PET-MAD-S 1.6+D3(BJ) (machine-learned potential) predicts that rhombohedral Sb2SSeTe [R3m] has an atomic volume of 28 Å³ per atom.
MACE-MPA-0+D3(BJ) (machine-learned potential) predicts that HfZrP$_{2}$I$_{2}$ [Pm] has an atomic volume of 28 Å³ per atom.
r²SCAN predicts that ZrSi$_{2}$ [Fddd] has an atomic volume of 17 Å³ per atom. As measured, ZrSi2 (Cmcm) has a volume of 16.71 Å³/atom (diffraction).
PBEsol gives SnGeSi$_{2}$O$_{8}$ [P3] an atomic volume of 18 Å³ per atom.
PBE gives Cs6BiSb [P4/mmm] an atomic volume of 52 Å³ per atom.
PBEsol gives Na$_{6}$ZnS$_{4}$ [P6$_{3}$mc] an atomic volume of 21 Å³ per atom.
PBEsol predicts that InAlPSb [P3m1] has an atomic volume of 27 Å³ per atom.
PBE predicts that ordered W$_{0.5}$Mo$_{0.5}$Si$_{2}$ [C2/m] has an atomic volume of 14 Å³ per atom.